Computed values

Within HSE06, PbS3Th in P2_1/m is found to have a ΔH_f of -1.51 eV atom⁻¹. AlInNd2 in P4/mmm was studied in TASK, where its density of states within about 0.4 eV of the Fermi energy equals 1.290 states/eV per atom, its spin polarization near E_F equals 58.62 % and its largest atomic spin magnetic moment equals 3.322 Bohr magnetons. GeIr2Sn in Pmma (1 + 1 superlattice) was studied in GGA-PBEsol, where its ΔH_f equals -0.17 eV atom⁻¹. Within GGA-PBEsol, zinc cyanamide in R-3m is found to have a static dielectric constant ε_0 of 16.3. Ta3Ti3Ge2 in R-3 (2 + 2 superlattice) was studied in r²SCAN, where its density of states within about 0.4 eV of the Fermi energy equals 1.124 states/eV per atom. A sheet of HSe2V (two layers, turned 180°, Se over H) was studied in rVV10, where its ionization potential (IP) equals 5.65 eV. Within GGA-PBEsol, indium nitride in P4_2/mnm is found to have a V/N of 16.2 Å³/atom. Experiment gives InN (P63mc) a volume of 15.39 Å³/atom (diffraction). Within SCAN+rVV10, CdKO2Rb in I4mm (remark: doubtful: it includes the strain energy of another functional's geometry) is found to have a ΔH_f of -1.26 eV atom⁻¹. Within r²SCAN, CaGePd2Si in P4/nmm is found to have a density of states within about 0.4 eV of the Fermi energy of 0.453 states/eV per atom. Within optB86b-vdW, Mo6NbTa in P4/mmm (1 + 1 superlattice) is found to have a V/N of 16.1 Å³/atom. Within GGA-PBEsol, CaFeRuNi3 in P6/mmm (1 + 1 superlattice) is found to have a ΔH_f of 0.08 eV atom⁻¹. Within RPA@r2SCAN, CoGe2Ni3 in P4mm is found to have a ΔH_f of -0.15 eV atom⁻¹. Within HSE06, Pb3SSeSn3Te4 in Pm (1 + 1 superlattice) is found to have a calculated band gap of 0.36 eV. Within rev-vdW-DF2, TaPtSe4 in P-3m1 (1 + 1 superlattice) is found to have an elastic stiffness c33 of 33.88 GPa, an elastic stiffness c44 of 15.41 GPa and a VRH Poisson's ratio of 0.247. Within GGA-PBEsol, EuZnSi in P63/mmc is found to have a total magnetic moment per atom of 2.33 μ_B/atom. Within PET-OMAD-S (machine-learned potential), AlLaTe2 in Pm is found to have a V/N of 28.4 Å³/atom. Within vdW-DF3-opt1, CaGe2N2Sr in P4mm (1 + 1 superlattice) is found to have a density of states within about 0.4 eV of the Fermi energy of 0.181 states/eV per atom. Al2Co2FeHfIr2 in P-4m2 was studied in HSEsol, where its density of states within about 0.4 eV of the Fermi energy equals 0.145 states/eV per atom, its spin polarization near E_F equals 99.30 % and its largest atomic spin magnetic moment equals 3.415 Bohr magnetons. Within r²SCAN, GeS4Si in I-4 (1 + 1 superlattice) is found to have a ΔH_f of -0.59 eV atom⁻¹. Within MACE-MPA-0 (machine-learned potential), tetragonal molybdenum monoboride is found to have a ΔH_f of -0.52 eV atom⁻¹. Experimentally, it has a formation enthalpy of -103.9 kJ/mol, or -0.5384 eV/atom (powder, 298 K). Within GGA-PBEsol, Fe3NiPd4 in I4/mmm is found to have a G_Hill of 88.41 GPa, a Young's modulus (Voigt–Reuss–Hill average) of 230.9 GPa, an elastic stiffness c11 of 268.6 GPa, an elastic stiffness c12 of 166.3 GPa, an elastic stiffness c13 of 159.0 GPa and an elastic stiffness c33 of 281.2 GPa. Within GGA-PBEsol, C4LaY in P4/nmm (2 + 2 superlattice) is found to have a V/N of 15.0 Å³/atom. Au2Cd2ScY in P4mm (2 + 2 superlattice) was studied in PET-OMat-S (machine-learned potential), where its V/N equals 21.5 Å³/atom. VMoGe4 in Cmme (2 + 2 superlattice) was studied in HSE06, where its V/N equals 14.6 Å³/atom. Within HSE06, AsSbSe2U2 in P2_1/m (2 + 2 superlattice) is found to have a calculated band gap of 0.00 eV. magnesium metastannate in Cmcm was studied in HSE06, where its threshold energy for strong absorption (10 per micrometer) equals 5.117 eV, its optical reflectivity at a wavelength of 589 nm equals 9.470 %, its index of refraction n for 589 nm light equals 1.889, its Im(ñ) at 589 nm equals 0.000, its index of refraction n for 193 nm light equals 2.125 and its Im(ñ) at 193 nm equals 0.331. Within SG4, HfMo2N4TiV4 in Pmn2_1 (2 + 2 superlattice) (remark: doubtful: it includes the strain energy of another functional's geometry) is found to have a ΔH_f of -0.87 eV atom⁻¹. FeMnNi2 in Pmmm (3 + 3 superlattice) was studied in GGA-PBEsol (remark: doubtful), where its crystal density equals 8.709 g cm⁻³, its mean nearest-neighbour distance equals 2.463 angstrom, its lattice parameter a equals 3.496 angstrom, its lattice constant b equals 3.545 angstrom, its c equals 10.53 angstrom and its average distance from Fe to its 12 nearest neighbors equals 2.484 angstrom. AsAu4K2P in C2 (3 + 3 superlattice) was studied in GGA-PBEsol, where its V/N equals 30.6 Å³/atom. Within PET-OMAD-S (machine-learned potential), Cu4Ge2Se3S3 in Pmm2 (2 + 2 superlattice) is found to have a V/N of 19.5 Å³/atom. Within HISS, AmI6La in P-6 (1 + 1 superlattice) is found to have a total magnetic moment per atom of 0.75 μ_B/atom. Within PET-OMAD-S (machine-learned potential), Cu2KNaSeTe in P3m1 (1 + 1 superlattice) is found to have a G_Hill of 21.30 GPa, a Young's modulus (Voigt–Reuss–Hill average) of 53.36 GPa, a highest Γ-point phonon frequency of the simulation cell of 235.2 cm-1, a VRH Poisson's ratio of 0.253, a polycrystalline longitudinal sound velocity of 3.725 km/s and a speed of sound (shear waves, polycrystal) of 2.143 km/s.